First-principles data

hexagonal WN in P-6m2 (on the lattice of TaN) was studied in CHGNet 0.3.0 (machine-learned potential), where its bulk modulus equals 209 GPa. When unstrained WN (P-6m2) is measured, the bulk modulus is 342 GPa (powder, hydrostatic volume compression).